First-principles data

According to r2SCAN, BeZn2Te3 (space group Cmc21) has a computed smallest valence-to-conduction band gap at the same k-point of 2.242 eV.
According to PBEsol, KCuBi2O2Se2 (space group P-4m2) (on the lattice of AgCuBi2O2Se2) has a computed smallest valence-to-conduction band gap at the same k-point of 0.964 eV.
At the HSE06 level, C6H8Cl2N2Pd (space group P2/c) shows a computed smallest valence-to-conduction band gap at the same k-point of 3.116 eV and a m_h* (harmonic average over directions) of 1.106 mₑ.
At the PBEsol+D3 level, Sr₂GeO₂S₂ (space group C2/m) shows a computed smallest valence-to-conduction band gap at the same k-point of 2.094 eV.
According to HSE06, Al₂B₃P₄As (space group R3m) (-1% equibiaxial strain in (0001)) has a computed smallest valence-to-conduction band gap at the same k-point of 2.352 eV.
At the LDA level, ZrPtS₄ (space group P2/m) (+2% equibiaxial strain in (100)) shows a computed smallest valence-to-conduction band gap at the same k-point of 0.770 eV.
In experiments on PbSnO3 (Fd-3m), the band gap is 2.8 eV (powder, UV-vis diffuse reflectance). At the HSE06 level, cubic perovskite PbSnO3 (space group Pm-3m) shows a computed smallest valence-to-conduction band gap at the same k-point of 4.168 eV and a median photon energy hν for optical transitions of 7.725 eV.
According to r2SCAN+rVV10+SOC, ordered Mg₀.₂₅Hg₀.₅Zn₀.₂₅Te (space group P4̄m2) has a computed smallest valence-to-conduction band gap at the same k-point of 0.471 eV.